DFT results

CuPt-ordered InGaAs2 (space group R3m), -0.5% biaxial strain in the (0001) plane by PBEsol → lattice constant a 4.139 Å, lattice constant c 20.50 Å, density 5.478 g/cm³, mean distance to the nearest neighbour 2.502 Å, shortest distance from As to its first shell of neighbours 2.458 Å, longest distance from As to its first shell of neighbours 2.629 Å
TiSiC₂ (space group #186) by PBEsol → volume 11.6 Å³ per atom
SiO₂ (space group #9) by SCAN → theoretical band gap 6.21 eV [expt.: SiO2 (quartz, P3121): band gap 9.0 eV (approximate)]
La5Bi3 (space group P63/mcm) by PET-OMAD-S (machine-learned potential) → volume 33.2 Å³ per atom
NbTaLi₂O₆ (space group #148), +2% equibiaxial strain in (0001) by AM05 → theoretical band gap 2.68 eV
SnCoAu₂ (space group #225) by LDA → energy of formation 0.21 eV per atom
Mo₃W₄ (space group #69), +0.5% equibiaxial strain in (001) by PET-OMat-S (machine-learned potential) → energy relative to the unstrained cell 1.212 meV/atom, mean in-plane stress, positive in tension 2.353 GPa
SnHfO₄ (space group #115) by PBEsol → mean electron mass 0.29 electron masses
GaInO₃ II, under uniaxial strain of +3% in the [0001] direction by PBE0@PBE → theoretical smallest direct gap 3.973 eV [expt.: unstrained GaInO3 (β-Ga2O3 type, C2/m): band gap 3.3 eV (approximate)]
Co3Cu2 (space group P-3m1), +3.6% uniaxial strain along [0001] by MEAM (force field) → energy relative to the unstrained cell 10.13 meV/atom, uniaxial stress, positive in tension 7.839 GPa
NaInSe (space group #123) by WC → mean Fermi velocity 6.529 10⁵ m/s
In₂NiCo (space group #123), -0.8% equibiaxial strain in (001) by PBEsol → lattice constant a 3.084 Å, lattice constant c 6.187 Å, density 9.799 g/cm³, mean distance to the nearest neighbour 2.670 Å, shortest distance from In to its first shell of neighbours 2.667 Å, longest distance from In to its first shell of neighbours 2.680 Å
Fe₂PrGe₂ (space group #139), +3.38% shear deformation between [100] and [001] by MACE-MPA-0 (machine-learned potential) → energy relative to the unstrained cell 3.901 meV/atom, shear stress 2.148 GPa
ordered Ge₀.₁₂₅Si₀.₈₇₅ (space group #8), input geometry with Cm symmetry by r²SCAN0 → theoretical smallest direct gap 2.321 eV
trigonal Te by PBE+D3(BJ) (remark: without LO-TO splitting) → top optical phonon 125 cm⁻¹ [expt.: highest zone-centre phonon 141 cm⁻¹ (Raman at room temperature)]
HfTiN (space group Cmmm), +3.6% uniaxial strain along [001] by PET-OMat-S (machine-learned potential) → energy relative to the unstrained cell 18.18 meV/atom, uniaxial stress, positive in tension 11.30 GPa